Calculated properties

mercury(I) sulfate (Hg2SO4) [P2/c, #13]
functional: vdW-DF3-opt2
calculated band gap: 1.98 eV

defect chalcopyrite mercury indium selenide, cell and ions relaxed in r2SCAN+rVV10
functional: an optimally tuned hybrid with spin-orbit coupling
calculated band gap: 1.53 eV
measured: band gap 1.58 eV (experimental column of Table 2)

monoclinic cadmium metasilicate
functional: SCAN
calculated band gap: 3.23 eV
measured: band gap 5.1 eV (powder, 10 K, synchrotron UV-VUV luminescence excitation edge)

potassium tetrasilicate (K2Si4O9) [P6_3/m, #176]
functional: HSE06
calculated band gap: 6.61 eV

Cs1 Cu1 S3 Zr1 [Cmcm, #63], r2SCAN-optimized structure
functional: LC-ωPBE
calculated band gap: 6.13 eV
measured: band gap 1.42 eV (diffuse reflectance)

pyrite-type platinum diarsenide, r2SCAN-optimized structure
functional: HLE17
calculated band gap: 0.00 eV
measured: band gap 0.8 eV (polycrystal, thermal gap, approximate, sintered sample, from 700-1000 K data, resistivity vs temperature)

mercury(II) chloride (HgCl2) [Pnma, #62]
functional: PBE0
remark: it relaxed far from the starting structure
calculated band gap: 5.19 eV
measured: optical gap 4.45 eV (300 K, optical absorption edge)

spinel zinc gallate, r2SCAN-optimized structure
functional: PBE0
calculated band gap: 5.11 eV

NaClO3 [P213]
functional: MS2
calculated band gap: 6.26 eV

Au2 K2 S4 Sn1 [P-1, #2], cell and ions relaxed in r2SCAN+rVV10
functional: QSGW
calculated band gap: 3.86 eV
measured: band gap 2.78 eV

YGG (yttrium gallium garnet), r2SCAN-optimized structure
functional: DD-RSH-CAM with spin-orbit coupling
calculated band gap: 6.78 eV
measured: optical gap 5.5 eV (295 K, absorption onset)

Br1 In1 Sb2 Se4 [C2/m, #12], cell and ions relaxed in r2SCAN+rVV10
functional: GLLB-SC
calculated band gap: 1.85 eV
measured: band gap 1.35 eV (UV-vis diffuse reflectance)

Bi2Mo3O12 [P21/c], on the r2SCAN structure
functional: HISS
calculated band gap: 4.18 eV
measured: band gap 2.88 eV

pyrite iron(II) disulfide [Pa-3, #205], r2SCAN-optimized structure
functional: CAM-B3LYP
calculated band gap: 5.42 eV

KEuPSe4 [P21/m]
functional: PBEsol
calculated band gap: 0.00 eV
measured: band gap 1.88 eV

spinel cadmium chromium sulfide [Fd-3m, #227], r2SCAN-optimized structure
functional: CAM-B3LYP
calculated band gap: 4.62 eV
measured: optical gap 1.57 eV (spinel, optical measurements)